Simulation summary

r²SCAN predicts that Ni₁₂SrB₆ (R3̄m) has a V/N of 10.1 Å³ per atom. When Ni12SrB6 (R-3m) is measured, the volume is 10.42 Å³/atom (diffraction).
r²SCAN predicts that the In₃Pt₂Pd₃ (310) surface (Cmmm) has a work function Φ of 4.32 eV.
r²SCAN gives Li3La5Ti6Nb2O26 (P2) an E_form of -3.35 eV per atom.
r²SCAN gives the GaBe₂N (101̄2) surface (P6₃/mmc) a work function Φ of 3.69 eV.
r2SCAN+rVV10 gives Pt2S3 (R-3m) an E_form of -0.40 eV per atom.
HSE06 predicts that LaSiAsPH (Pca2₁) has a computed Eg of 1.02 eV.
r2SCANh gives AlLiAs₂ (P4̄2₁m) a computed smallest valence-to-conduction band separation at the same k-point of 2.19 eV and a density of 3.36 g/cm^3.
r²SCAN predicts that Pd₃Co (Pm3̄m) has a V/N of 14.3 Å³ per atom.
r²SCAN gives Zr₃Si₄Se (Pmmn) a V/N of 17.7 Å³ per atom.
r²SCAN gives Ta₄N₅ (I4/m) a G-modulus of 181 GPa and an E-modulus of 455 GPa.
phonons alone in r2SCAN, at 300 K gives Li8Hg2Sn (R-3m) a mean free path of conduction electrons at 300 K with the r2SCAN meta-GGA of 5.3 nm.
r²SCAN gives Zr₃O₂ (Amm2) an E_form of -2.33 eV per atom.
r²SCAN gives Ga2BP3N8 (R3) a bulk modulus B of 242 GPa.
r2SCAN+rVV10 predicts that In₁₆O₁₉F₅ (P1) has a bulk modulus B of 140 GPa.
HSE06 gives BaAs (P6̄2m) a computed Eg of 0.96 eV.
r²SCAN gives V₄Ta₂O₉ (P3̄c1) (temperature: 300) (remark: without scattering by spins) a largest principal value of the r2SCAN BTE lattice thermal conductivity tensor at 300 K of 10.30 W/mK, an isotope-pure κph at T = 300 K, averaged over directions (BTE, r2SCAN) of 10.15 W/mK, a r2SCAN phonon thermal conductivity in the a direction at 300 K from Boltzmann transport theory of 10.30 W/mK, a lattice thermal conductivity along the b axis at 300 K (BTE, r2SCAN) of 10.30 W/mK and a c-axis κ_lat at 300 K from first-principles Boltzmann transport (r²SCAN) of 9.75 W/mK.
HSE06 gives CaB2O4 (C2/c) a computed smallest valence-to-conduction band separation at the same k-point of 7.32 eV.
PBEsol, with the gap widened to HSE06's gives BN (P6̄m2) (carriers: holes) an electronic part of the relative permittivity after widening the bandgap to that of HSE06 of 3.5 and a static permittivity εs (HSE06-corrected band gap) of 4.8.
HSE06 gives CuSbTeSe (Cmc2₁) a computed Eg of 0.73 eV.
r2SCAN+U predicts that NiGeO₃ (R3̄) (temperature: 300) (remark: without scattering by spins) has a r2SCAN+U Boltzmann-transport lattice thermal conductivity κl along the highest-κ direction at 300 K of 18.89 W/mK, a directionally averaged isotopically pure lattice thermal conductivity κ_lat at 300 K from the Boltzmann transport equation with r²SCAN+U of 18.52 W/mK, a lattice thermal conductivity along the a axis at 300 K from the Boltzmann transport equation with r2SCAN+U of 18.89 W/mK, a b-axis lattice thermal conductivity κl at T = 300 K from Boltzmann transport theory at the r²SCAN+U level of 18.89 W/mK and a κL along c at 300 K (r2SCAN+U, phonon BTE) of 16.48 W/mK.
r2SCAN+rVV10 gives CsTlCdTe2Se (Cc) a bulk modulus B of 24 GPa.
HSE06 predicts that HfZnN₂ (P3m1) has a V/N of 12.1 Å³ per atom.
r²SCAN predicts that the Bi₃Rh₂CoHf₃ (110) surface (I4̄m2) (no spin) has a surface energy γ of 1.55 J/m².
r2SCAN+rVV10 predicts that Sc2GaAl (Fm-3m) has a density of 4.13 g/cm^3, an energy above the convex hull of competing phases of 64 meV/atom, an atomisation energy per atom of 4.34 eV per atom and a D(EF) of 0.38 per eV per atom.
r²SCAN predicts that Al₅Ga₂₇Cd₇AgN₃₂ (P3m1) has a V/N of 12.3 Å³ per atom.
GGA-PBEsol gives the GaOs₄Si₃ (001) surface (P4/mmm) a work function Φ of 4.28 eV.
r²SCAN gives Hf₃CaC₂N₂ (P6₃/mmc) a G-modulus of 154 GPa and an E-modulus of 370 GPa.
r2SCAN+U gives the PtNiO₃ (0001) surface (R3c) (remark: may be polar) a surface energy γ of 1.77 J/m².
r²SCAN gives the BeCa₂Si₃ (101̄1) surface (P6/mmm) a work function Φ of 2.98 eV.
r2SCAN+U gives Nb₃Ti₃Fe₂Ba₇KO₂₄ (R3m) a density of 6.05 g/cm^3 and an energy above the convex hull of competing phases of 7 meV/atom.
r²SCAN gives Pt₂Bi₂O₇ (Fd3̄m) an E_form of -0.98 eV per atom.
r²SCAN gives Cu3MgS8 (R-3) a V/N of 16.8 Å³ per atom.